In the lab, unstrained Ti3O5 (C2/m) shows a band gap of 0.14 eV.
Q: What does PBE give for trititanium pentaoxide in C2/m (+1% biaxial strain parallel to (100), zero out-of-plane strain)?
A: The calculated band gap E_g is 0.0 eV.

Q: What does PBE give for copper silver sulfide in Cmcm (-3.6% biaxial strain parallel to (010), zero out-of-plane strain) (remark: without LO-TO splitting)?
A: The highest optical phonon frequency at Γ is 309 1/cm.

Q: What does rev-vdW-DF2 give for Ge2As2Te5 in P-3m1 (P-3m1 atomic arrangement with 29% mixed pairs)?
A: The volume per atom is 28 Å³/atom.

Task: estimate the PBE result for ordered CoNiGe0.5Si1.5 in Pm ((001)-plane biaxial strain: +2.4%).
Answer: a-axis length 5.397 Å, b 3.294 Å, cell length c 5.722 Å, crystallographic density D_x 6.402 g/cc, mean nearest-neighbour distance 2.313 Å and minimum first-shell distance around Si 2.286 Å

Task: estimate the BLYP result for Ge2Ga2Te5 in P-3m1 (-1.2% biaxial strain in the (0001) plane) (remark: doubtful: the k-mesh, or the interpolation on it, may be too coarse).
Answer: D(E) averaged from about 0.2 eV below to about 0.2 eV above E_F 0.388 states/eV per atom

Task: estimate the LDA result for CoBi2GeO6 in R3 (-0.75% biaxial strain in the (0001) plane).
Answer: net spin moment 0.3 μB/atom

Task: estimate the LDA result for SnTiS2Se2 in P2/m.
Answer: B_0 50 GPa

Task: estimate the r²SCAN+rVV10 result for HfSSe in P3m1 (+4.5% shear strain between [0001] and [1-100]).
Answer: E_strain 1.396 meV atom⁻¹ and shear stress 0.393 GPa

Experimentally, unstrained GaAs (zincblende, F-43m) has a band gap of 1.43 eV.
Q: What does GW (G0W0 from LDA) give for ZB gallium(III) arsenide (uniaxial [001] strain of -3%) (remark: doubtful: a single step from semilocal orbitals may not be sound here)?
A: The calculated band gap E_g is 0.4 eV.

Task: estimate the SevenNet-l3i5 (machine-learned potential) result for InGa2SbAs2 in P3m1 (remark: without LO-TO splitting).
Answer: highest optical phonon frequency at Γ 229 1/cm

Experiment gives NaS2 (I-42d) a volume of 22.62 Å³/atom (diffraction).
Q: What does RPBE+D3 give for disodium tetrasulfide in P63/mmc?
A: The volume per atom is 20 Å³/atom.

Q: What does PBEsol give for Li2ScInI6 in Fm-3m?
A: The calculated band gap E_g is 1.7 eV.